PET-OMAD-S (machine-learned potential) gives Pd₂SrP₂ in I4/mmm, No. 139 (remark: without LO-TO splitting) a highest zone-center phonon of 378 cm⁻¹.

PET-OMAD-S (machine-learned potential) predicts that PbSb2O6-type SrSb2O6 in P-31m (remark: without LO-TO splitting) has a highest zone-center phonon of 632 cm⁻¹.

r2SCAN gives AlTi₂B in P6₃/mmc, No. 194 (remark: without LO-TO splitting) a highest zone-center phonon of 620 cm⁻¹.

In experiments on ZnO (P63mc), the highest zone-centre phonon is 552 cm⁻¹ (the silent B1 mode, at 10 K, by inelastic neutron scattering, on a single crystal). PET-OMAD-S (machine-learned potential) gives ZnO in F4̄3m, No. 216 (remark: without LO-TO splitting) a highest zone-center phonon of 380 cm⁻¹.

PET-OMAD-S (machine-learned potential) gives Mo₂CSi in P6̄m2, No. 187 (remark: without LO-TO splitting) a highest zone-center phonon of 636 cm⁻¹.

PET-MAD-S 1.6 (machine-learned potential) gives InScYN₃ in P3m1, No. 156 (remark: without LO-TO splitting) a highest zone-center phonon of 612 cm⁻¹.

MACE-MPA-0 (machine-learned potential) predicts that V3MoAl2N2 in P3m1 (remark: without LO-TO splitting) has a highest zone-center phonon of 559 cm⁻¹.

vdW-DF-cx predicts that CuIr in P4/mmm (remark: without LO-TO splitting) has a highest zone-center phonon of 251 cm⁻¹.

Experiment gives ScN (Fm-3m) a highest zone-centre phonon of 340.7 cm⁻¹ (film, spectroscopic ellipsometry). PBEsol gives rock salt ScN in Fm3̄m, No. 225 (remark: without LO-TO splitting) a highest zone-center phonon of 304 cm⁻¹.

PBEsol gives SrSi₂ in R3̄m, No. 166 (remark: without LO-TO splitting) a highest zone-center phonon of 402 cm⁻¹.

PET-OMat-S (machine-learned potential) gives Ti in P6/mmm, No. 191 (remark: without LO-TO splitting) a highest zone-center phonon of 211 cm⁻¹.

PET-OMAD-S (machine-learned potential) predicts that TaLiO₃ in P6₃22, No. 182 (remark: without LO-TO splitting) has a highest zone-center phonon of 847 cm⁻¹.